Crystal, Space group, Theory, Calculated band gap Eg [eV], experiment
V3LiCs2F12, "R-3, #148", HSE06, 3.31, -
LuTiO3, Cc, HSE06, 1.56, -
BaCu2Ge3O9·H2O, Cmcm, HSE06, 3.74, -
orthorhombic antiperovskite Ba3GeO, -, GW (G0W0 from r²SCAN), 0.71, "band gap = 0.58 eV (orthorhombic inverse perovskite, ceramic, 300 K, diffuse reflectance)"